How well do first-principles methods describe C14H8O2 (P21/c)?

Volume. Calculations give 9.392 Å³/atom with r2SCAN+D3(BJ), 9.796 Å³/atom with HSE06+D3, 10.02 Å³/atom with HSE06+D3(BJ), 9.437 Å³/atom with rVV10, 9.11 Å³/atom with r2SCAN+rVV10 and 9.529 Å³/atom with PET-OMAD-S+D3(BJ) (machine-learned potential). In the lab it is 10.00 Å³/atom (diffraction) and 9.87 Å³/atom (diffraction).